Ba4Bi2ScTaO12 in P2/m, gap: G0W0; the Bethe-Salpeter equation (on r2SCAN's bands, from G0W0's gap); calculated photon energy of the first bright exciton (counted from G0W0's gap): 1.80 eV
NiPd2Sn4 in R-3m; r²SCAN; energy of formation: -0.31 eV per atom
LaAsSe in Pnma, temperature: 600, bands: hse06, carriers: electrons, doping: 19; phonons at Γ and the response to a field (r2SCAN+rVV10); static permittivity, as AMSET was given it: 17.8; polar phonon's effective energy: 22 meV
NaCa4AlAs4 in Cm; HSE06; net moment: 0.00 μB per atom
PdTl in P63/mmc; r²SCAN; bulk modulus: 85 GPa
ZnBeVBO6 in C2, temperature: 300, grain: 20; Boltzmann equation in the hybrid HSE06; mean lattice thermal conductivity at 300 K by the Boltzmann equation in HSE06: 11.98 W/(m K); lattice thermal conductivity in its worst direction at 300 K by the Boltzmann equation in HSE06: 9.89 W/(m K); ratio of the best direction's lattice thermal conductivity to the worst's at 300 K by the Boltzmann equation in HSE06: 1.54; mean width of the phonons, as a share of their frequency, at 300 K by the Boltzmann equation in HSE06: 1.49 %; share of the lattice thermal conductivity that is tunnelling between modes at 300 K by the Boltzmann equation in HSE06: 1.97 %; mean lattice thermal conductivity in HSE06 at 300 K in grains of 20 nm: 3.8 W/(m K)
double perovskite Cs2AgInF6 in Fm-3m, (331) surface; r²SCAN; surface energy: 0.43 J/m²
Be2PN3 in Cmc21; HSE06; calculated least direct gap: 6.48 eV
TiVO3 in R-3; r2SCAN, Reuss's bound at 300 K; Reuss bulk modulus at 300 K by r2SCAN: 195.8 GPa
NbSe2 in P63/mmc; GGA-PBEsol; volume: 20.9 Å³ per atom [lab value: volume 21.44 Å³/atom (diffraction)]
LiBiSe2 in P41212, carriers: electrons; HSE06; least vertical distance from the electrons' band to the next, near its edge, in HSE06: 0.00 eV; least vertical distance from the electrons' band to the next, near its edge, in HSE06, up to 5 eV: 0.00 eV
KAg3Au2 in Cmmm; r²SCAN; density: 9.76 g/cm³; cohesive energy: 2.85 eV/atom; states at Fermi level: 0.254 per eV per atom
Ge4O3F9 in R3; r2SCAN+rVV10; energy of formation: -2.21 eV per atom
BiAlTe in Pnma; optB88-vdW; energy of formation: -0.29 eV per atom
(011)-oriented CaCu2SnGeTe4 surface in P1; r2SCAN+rVV10; surface energy: 0.40 J/m²
CrCo20Sn2B6 in Fm-3m; r²SCAN; volume: 10.0 Å³ per atom